Simulation summary

| Crystal | Symmetry | Case | experiment | Theory | Result |
|---|---|---|---|---|---|
| A15 Ta₃Au | - | under biaxial strain of -2% in the (111) plane | unstrained Ta3Au (Pm-3n): volume 17.78 Å³/atom (diffraction) | EAM (force field) | atomic volume 18.7 Å³ per atom |
| Co₂RuSi₂ | R3m | - | - | HSE06 | density of states N(E) averaged over approximately E_F ± 0.2 eV 0.251 states/eV per atom; spin polarization around the Fermi energy -18.60 %; maximum local spin moment 1.371 Bohr magnetons |